formula & space group & theory & calculated band gap [eV] & experiment \\
\hline
Bi2Cu4O5 & Pnna & hybrid DFT (HSE06) & 2.16 & - \\
Al2 H6 O7 Rb2 & No. 41 & hybrid DFT (HSE06) & 6.30 & - \\
Ba1 F4 Fe1 & No. 36 & r²SCAN+U & 3.35 & - \\
Cu5 O10 V2 & No. 2 & r²SCAN+U & 1.73 & Cu5 O10 V2 (P21/c): band gap 2.03 eV (film, spectroscopic ellipsometry) \\
Sc6Ni2Si & Immm & DFT-PBEsol & 0.00 & - \\
LaI4 & P-1 & hybrid DFT (HSE06) & 2.16 & - \\
SrCeH4 & P4/mmm & DFT (r2SCAN) & 0.00 & - \\
C4 Ti4 W1 & No. 87 & DFT-PBEsol & 0.00 & - \\
B2 Mg3 O6 & No. 58 & hybrid DFT (HSE06) & 7.34 & - \\
Ag1 Al1 Hg2 Se4 & No. 121 & r²SCAN+rVV10 & 0.43 & - \\
C12TeF10 & P21 & G0W0 with spin-orbit coupling & 5.38 & - \\
GaNb2VO8 & P21212 & DFT (r2SCAN) & 0.71 & - \\